Calculations on Ta3NbTi2C6 (space group #6) (+0.75% biaxial strain parallel to (001)) with PBE yield a D(E) averaged from about 0.4 eV below to about 0.4 eV above E_F of 0.324 states/eV per atom, an E(ε) − E(0) of 2.245 meV atom⁻¹ and a ⟨σ_∥⟩ (tension positive) of 4.439 GPa.
With SevenNet-l3i5 (machine-learned potential), we obtain for a nanosheet of Hf2ZrSe6 (-1.5% in-plane biaxial strain) an E(ε) − E(0) of 4.366 meV atom⁻¹ and a mean in-plane stress (σ_xx + σ_yy)/2 (negative in compression) of -1.167 N/m.
Calculations on Li4MnCo3O8 (space group #166) (-3% (0001) biaxial strain, out-of-plane dimension fixed) with HSE06 yield a net magnetic moment μ of 0.1 Bohr magnetons per atom.
With LDA, we obtain for PbSiGe2 (space group #25) (in the unit cell of SnSiGe2) a Voigt–Reuss–Hill shear modulus of 42.27 GPa, an E_VRH of 106.2 GPa, a Poisson's ratio (Hill) of 0.256, a polycrystalline longitudinal sound velocity of 4.408 km s⁻¹, a polycrystalline transverse sound velocity of 2.523 km s⁻¹ and a Debye characteristic temperature from elastic data of 290.2 K.
With r2SCAN, we obtain for PbAl2HfO6 (space group #155) a hole effective mass (harmonic mean over directions) of 1.300 m0.
With PBEsol, we obtain for ZrWO5 (space group #6) an atomic volume of 14 Å3/atom.
Calculations on L10 FePd (space group P4/mmm) with PBEsol yield an atomic volume of 13 Å3/atom.
Calculations on calcite-type CdCO3 with PET-MAD-S 1.6+D3(BJ) (machine-learned potential) yield an atomic volume of 11 Å3/atom. Measurements on it find a volume of 11.39 Å³/atom (diffraction).
With PET-OMat-S (machine-learned potential), we obtain for Ta2MoGeSi5 (space group #8) a Voigt–Reuss–Hill shear modulus of 129.7 GPa and an E_VRH of 312.6 GPa.
With PET-OMAD-S (machine-learned potential), we obtain for Pb2SnNb3O9 (space group #164) (-1.6% biaxial strain parallel to (0001)) an atomic volume of 13 Å3/atom.
With LDA, we obtain for CdSO4 (space group Cmcm) (remark: doubtful: it includes the strain energy of another functional's geometry) a heat of formation of -1.7 eV atom⁻¹. Measurements on CdSO4 (Pmn21) find a formation enthalpy of -933.2 kJ/mol, or -1.612 eV/atom (powder, standard thermochemical table).
Calculations on GaAlN2 (space group Pmn21) with LDA yield a hole effective mass (harmonic mean over directions) of 0.614 m0.